Q: What does DFT (PBE) give for ScBi2FeO6 (space group R3) (ε_biax = -1% in the (0001) plane) (remark: doubtful)?
A: The me* is 3.79 m0.

Q: What does MACE-MPA-0+D3(BJ) (machine-learned potential) give for ordered Ga0.5Al0.5P (space group Cm)?
A: The total energy minus that of the Cm configuration in which 44% of pairs are unlike is -1.335 meV/atom.

Task: estimate the revPBE+D3(BJ) result for ordered In0.4Al0.6P0.4As0.6 (space group Imm2) (remark: without LO-TO splitting).
Answer: highest-frequency Γ mode without LO–TO splitting 424 cm-1

Q: What does PET-MAD-S 1.6 (machine-learned potential) give for tetragonal BaC2 (space group I4/mmm)?
A: The cell volume per atom is 23.2 Å^3/atom.

Q: What does DFT (PBEsol) give for KFe2As2 (space group I4/mmm) (+0.5% [100] uniaxial strain)?
A: The length of lattice vector c is 13.83 Å, the crystallographic density Dx is 5.291 g cm⁻³, the mean NN distance is 2.512 Å, the shortest center-to-vertex distance in the K coordination polyhedron is 3.335 Å, the longest center-to-vertex distance in the K coordination polyhedron is 3.927 Å and the mean transverse normal strain is -0.198 %.
Measurements on unstrained KFe2As2 (I4/mmm) find c = 13.861 Å.

Task: estimate the DFT (PBEsol) result for ReMn5Pt2 (space group Amm2) (-2.4% [001] uniaxial strain, lateral dimensions fixed).
Answer: D(E) averaged from about 0.2 eV below to about 0.2 eV above EF 0.547 states/eV per atom and axial stress under uniaxial loading (tensile positive) -13.38 GPa

Task: estimate the DFT (PBEsol) result for ScMn4Al8 (space group I4/mmm) (+1.5% [100] uniaxial strain).
Answer: length of lattice vector c 4.857 Å, crystallographic density Dx 4.350 g cm⁻³, mean NN distance 2.545 Å, shortest center-to-vertex distance in the Al coordination polyhedron 2.492 Å, longest center-to-vertex distance in the Al coordination polyhedron 3.141 Å and mean transverse normal strain -0.265 %
Experiment gives unstrained ScMn4Al8 (I4/mmm) a = 8.773, c = 5.063 Å (diffraction).

Q: What does HSE06 hybrid DFT give for In4ScAlN6 (space group P3m1)?
A: The theoretical band gap Eg is 1.72 eV.

Task: estimate the DFT (PBEsol) result for W (space group Im-3m).
Answer: cell volume per atom 15.7 Å^3/atom
As measured, it has a volume of 15.85 Å³/atom (diffraction).

Task: estimate the PET-OMat-S (machine-learned potential) result for CaMnBi2 (space group I-4m2).
Answer: shear modulus (VRH average) 17.66 GPa, Young's modulus (Voigt–Reuss–Hill average) 46.19 GPa, elastic constant C11 71.38 GPa, elastic constant C12 34.19 GPa, elastic constant C13 25.15 GPa and elastic constant C33 54.38 GPa

Task: estimate the revPBE result for PdCuSn8 (space group C222).
Answer: ΔEf -0.05 eV/atom

Task: estimate the DFT (PBE) result for Zr2Ag (space group I4/mmm) (-1% [100] uniaxial strain).
Answer: length of lattice vector c 12.21 Å, crystallographic density Dx 7.500 g cm⁻³, mean NN distance 3.043 Å, shortest center-to-vertex distance in the Ag coordination polyhedron 3.043 Å, longest center-to-vertex distance in the Ag coordination polyhedron 3.258 Å and mean transverse normal strain 0.352 %
When unstrained Zr2Ag (MoSi2 type, I4/mmm) is measured, a = 3.246, c = 12.004 Å.